At the HSE06@PBE level, a (010) slab of monoclinic LaYO3 (lanthanum yttriate) (C2/m) (film thickness 5.7 Å) shows a valence band maximum below the vacuum level of 4.99 eV. According to DFT (LDA), an ultrathin sheet of monoclinic BiSbTe3 (P21/m) (2L) has a valence band maximum below the vacuum level of 5.09 eV. According to DFT-PBE, a (110) slab of zincblende cadmium(II) selenide (F-43m) (film thickness 6.4 Å) has a valence band maximum below the vacuum level of 5.54 eV. Experimentally, CdSe (phase not stated) has an ionisation energy of 6.62 eV (single crystal, (110) face, 1x1 surface). At the DFT-PBE level, a (0001) slab of trigonal Sc2O3 (scandium sesquioxide) (P-3m1) (film thickness 5.5 Å) shows a valence band maximum below the vacuum level of 7.15 eV. According to DFT-PBE, the (11-20) surface of La2ScAlO6 (R-3) (11.1 Å film) has a valence band maximum below the vacuum level of 5.92 eV. According to PBE+D3(BJ), a (11-20) slab of wurtzite copper monochloride (film thickness 5.6 Å) has a valence band maximum below the vacuum level of 5.47 eV. According to DFT-PBEsol, a (110) slab of sphalerite zinc telluride (film thickness 19.3 Å) has a valence band maximum below the vacuum level of 5.12 eV. Experimentally, it has an ionisation energy of 5.76 eV ((110) face). At the AM05 level, the (101) surface of SnSi2 (I41/amd) (4.0 Å film, hydrogen-capped) shows a valence band maximum below the vacuum level of 4.57 eV. At the DFT (LDA) level, a (10-10) slab of GaAs (gallium monoarsenide) (roughly 10 angstroms thick) shows a valence band maximum below the vacuum level of 5.09 eV. At the DFT-PBEsol level, a (0001) slab of rhombohedral Cu3InO2 (R-3m) (film thickness 13.1 Å) shows a valence band maximum below the vacuum level of 4.30 eV. At the HSEsol level, a (110) slab of orthorhombic SiO2 (silicon(IV) oxide) (C2221) (film thickness 4.3 Å) shows a valence band maximum below the vacuum level of 9.77 eV. As measured, SiO2 (amorphous) has an ionisation energy of 9.4 eV. At the DFT (LDA) level, the (11-20) surface of Ga2Al3As5 (Cm) (6.0 Å film) shows a valence band maximum below the vacuum level of 5.36 eV. According to WC, the (010) surface of AgGaAsBr (Cc) (8.3 Å film) has a valence band maximum below the vacuum level of 4.96 eV. According to HSE03, a (101) slab of tetragonal ordered Mg2Si0.5Ge0.5 (P4/mmm) (film thickness 3.6 Å) has a valence band maximum below the vacuum level of 3.61 eV. According to DFT (LDA), an ultrathin sheet of monoclinic ordered InGa0.5Al0.5Se3 (Cm) (2L) (remark: doubtful) has a valence band maximum below the vacuum level of 5.54 eV. At the DFT (r2SCAN) level, a (11-20) slab of rhombohedral KCrS2 (potassium chromium disulfide) (R-3m) (film thickness 5.4 Å) shows a valence band maximum below the vacuum level of 3.55 eV.